Computed values

In experiments on CdSe (P63mc), the volume is 28.05 Å³/atom (diffraction). We ran PBEsol on CdSe (Fm$\bar{3}$m) and found that its atomic volume is 22 A^3/atom.

When YAg2 (I4/mmm) is calculated with PBEsol, the atomic volume is 20 A^3/atom.

Measurements on GaP (F-43m) find a volume of 20.24 Å³/atom (diffraction). When zinc blende GaP (F$\bar{4}$3m) is calculated with LDA, the atomic volume is 20 A^3/atom.

Experimentally, NaNCO (R3m) has a volume of 13.93 Å³/atom (diffraction). When NaNCO (R3m) is calculated with PBEsol, the atomic volume is 14 A^3/atom.

As measured, Li2O (Fm-3m) has a volume of 8.22 Å³/atom (diffraction). When alpha-Li$_2$O is calculated with PBE+D3(BJ), the atomic volume is 8 A^3/atom.

When CuAu-ordered GaAlN$_2$ is calculated with PET-OMat-S (machine-learned potential), the atomic volume is 11 A^3/atom.

We ran PET-OMAD-S (machine-learned potential) on YGaN$_2$ (P$\bar{4}$m2) ((001) biaxial strain, ε = -1%) and found that its atomic volume is 14 A^3/atom.

When InP (F-43m) is measured, the volume is 25.03 Å³/atom (diffraction). We ran GFN1-xTB (tight binding) on zinc blende InP (F$\bar{4}$3m) and found that its atomic volume is 27 A^3/atom.

When GeC$_7$ (P$\bar{4}$3m) is calculated with GFN1-xTB (tight binding), the atomic volume is 7 A^3/atom.

We ran PBEsol on CsBr$_2$F (P4/mmm) ((001) biaxial strain, ε = +3%) and found that its atomic volume is 34 A^3/atom.

Measurements on ZrIr3 (Pm-3m) find a volume of 15.33 Å³/atom (diffraction). When L12 ZrIr$_3$ (Pm$\bar{3}$m) is calculated with r2SCAN, the atomic volume is 15 A^3/atom.

We ran WC on CaPt$_5$ (P6/mmm) and found that its atomic volume is 18 A^3/atom.